First-principles data

tetragonal hafnium titanate (I4₁/amd, #141) by HSEsol -> calculated bandgap 5.20 eV; vs experiment: HfTiO4 (orthorhombic, Pbcn): optical gap 3.42 eV (film, annealed, indirect allowed transition, XPS Hf:Ti 0.38:0.62, optical absorption)
α-cristobalite silicon(IV) oxide by r²SCAN+D3(BJ) -> calculated bandgap 6.18 eV; vs experiment: SiO2 (quartz, P3121): band gap 9.0 eV (approximate)
trigonal Mo1 S1 Se1 (P3̄m1, #164), free-standing 2D crystal, 1-layer slab by HSE06@PBE -> calculated bandgap 2.27 eV; vs experiment: Mo1 S1 Se1 (P3m1): band gap 1.96 eV (film, 1 layer, 13 K, scanning tunnelling spectroscopy)
(1 1 0)-oriented tetragonal In1 N2 Sc1 surface (P4/mmm, #123), 4.6 Å thick by PBE (remark: doubtful: the gap is so narrow that the bands may be crossed or inverted) -> calculated bandgap 0.10 eV
(0 1 0)-oriented orthorhombic Al1 In2 P3 surface (Imm2, #44), 12.2 Å thick by HSE06@PBE -> calculated bandgap 1.92 eV
monoclinic Hf1 Se1 Te1 (Cm, #8), free-standing 2D crystal, 1-layer slab by LDA -> calculated bandgap 0.00 eV
Cs2PdHgI5Cl (Fmm2) by HSE06@PBE -> calculated bandgap 1.78 eV
rhombohedral As3 In5 P2 (R3m, #160) by PBE+D3(BJ) -> calculated bandgap 0.00 eV; vs experiment: As3 In5 P2 (alloy, F-43m): band gap 0.79 eV (film, 77 K, photoluminescence)
(112̄0)-oriented rhombohedral carborundum surface (R3m, #160), 4.6 Å thick by revPBE -> calculated bandgap 0.00 eV; vs experiment: bulk SiC (α, P63mc): band gap 2.9 eV (indirect, approximate)
α-cristobalite germanium(IV) oxide by PBEsol -> calculated bandgap 3.21 eV; vs experiment: GeO2 (rutile, P42/mnm): band gap 4.6 eV (single crystal, spectroscopic ellipsometry)
tetragonal C1 O4 Sn1 (I4̄, #82) by HSE06@PBE -> calculated bandgap 4.33 eV
monoclinic Bi1 Sb3 Se1 Te5 (Cm, #8), free-standing 2D crystal, 1-layer slab by PBEsol+D3(BJ) -> calculated bandgap 0.71 eV